When Cd1 S3 Te1 Zn3 in Cm (uniaxial strain ε = -1.5% along [100]) is calculated with HSE06, the d$_{max}$ from Te to its first coordination shell is 2.707 Å and the mean transverse normal strain is 0.490 %. We ran r²SCAN on Ir1 Na1 S2 in R-3m and found that its V/N is 17.7 Å³/atom. We ran r²SCAN on Bi1 In1 Sb2 Se6 in Imm2 and found that its volumetric mass density is 6.522 g cm⁻³, its average nearest-neighbour interatomic distance is 2.875 Å, its a-axis length is 4.165 Å, its cell length b is 5.849 Å, its unit-cell edge length c is 21.76 Å and its average of the 6 shortest interatomic distances from the Se site is 3.002 Å. When Ba5 O1 Sb2 Se1 in P4/mmm is calculated with r²SCAN, the average electron effective mass is 0.27 m0. When Al1 Ba3 F1 O4 in I4/mcm is calculated with GGA-PBEsol, the average electron effective mass is 0.97 m0. When Ag1 Se2 Y1 in P-3m1 is calculated with GGA-PBEsol, the lowest q = 0 optical phonon frequency ν$_{opt}$ (minus sign if imaginary) is 51.59 cm⁻¹. When chalcopyrite AISe in I-42d ((110)-plane biaxial strain: +1%) is calculated with AM05, the V/N is 27.9 Å³/atom. Measurements on unstrained AgInSe2 (I-42d) find a volume of 27.27 Å³/atom (diffraction). We ran mBJ on Bi1 K2 Nb1 O6 in Fm-3m and found that its calculated bandgap energy is 1.18 eV.